formula  symmetry  case  functional  E$_{vac}$ − E$_{VBM}$ [eV]  experiment
Zr3TiS8  R-3m  sheet, 1 layer  HSE06+D3  6.9  -
Br4 I2 Rb2 Ti1(010) surface  C2/m  3.7 Å film  N12-SX  6.5  -
ordered In$_{0.5}$Al$_{0.5}$Se(11$\bar{2}$0) surface  R3m  3.7 Å film  HISS  6.3  -
Ga5N2P2As  Imm2  (100) surface, 7.3 Å film  GAM  4.6  -
O3 Sr1 Tc1(110) surface  C2/m  10.4 Å film  MGGAC  3.9  -
trirutile-type NiTa$_{2}$O$_{6}$(001) surface  -  18.0 Å film  r2SCAN meta-GGA  7.0  -
Cd1 Cu1 Ga1 S3(010) surface  Cm  7.7 Å film  HSE06 hybrid DFT  6.0  -
Hg2Zn3Se4Te  Imm2  (010) surface, 4.2 Å film  DFT (PBEsol)  4.8  -
Hf2 Se6 Sn1  -  neutral vacancy on the Se sublattice in a sheet, 36-atom cell  DFT (PBEsol)  5.8  -
Cl1 Cs1 O2(100) surface  Cmcm  16.2 Å film  SOGGA  4.6  -
Ge2 Sn1(110) surface  Imma  11.9 Å film, hydrogen-capped  optB88-vdW  4.8  -
Gd2S3-type Y$_{2}$O$_{3}$(001) surface  -  12.8 Å film  r2SCAN meta-GGA  4.2  -
black orthorhombic CsPbI$_{3}$(010) surface  -  9.5 Å film  r2SCAN meta-GGA  5.9  CsPbI3 (orthorhombic perovskite, Pnma): ionisation energy = 6.25 eV (film, UPS with fitted band onset)
Cu1 F3  -  neutral vacancy on the Cu sublattice in a sheet, 32-atom cell  r2SCAN meta-GGA  10.3  -
Cl6 Mn1 Rb1 V1(11$\bar{2}$0) surface  P312  12.6 Å film  HSE06 hybrid DFT  7.5  -
Cu1 La1 Se3 Sr1(010) surface  P2$_{1}$/m  10.3 Å film  WC  4.8  -
Ba1 Sb2 Zn2(010) surface  Pnma  6.7 Å film  r2SCAN meta-GGA  4.1  -
Li2 O1(001) surface  P4$_{2}$/mnm  13.8 Å film  DFT-LDA  5.2  -
Al2 Ga1 P1 Sb2(010) surface  Cm  8.4 Å film  HSEsol  5.5  -
MgCd2SSe2  Immm  (100) surface, 7.8 Å film  HSE06 hybrid DFT  5.7  -
Ca2 Na3 O6 Ta1(001) surface  Fddd  4.9 Å film  r2SCAN+rVV10  3.6  -
Al1 Cl6 Co1  C2  two-dimensional crystal, 2 layers  HSE06 hybrid DFT  8.5  -
Al1 As2 In2 P1(100) surface  I$\bar{4}$m2  8.3 Å film  r2SCAN meta-GGA  5.4  -
Fr2PdBr6  Fm-3m  (111) surface, 12.4 Å film  r2SCAN+D3(BJ)+SOC  6.2  -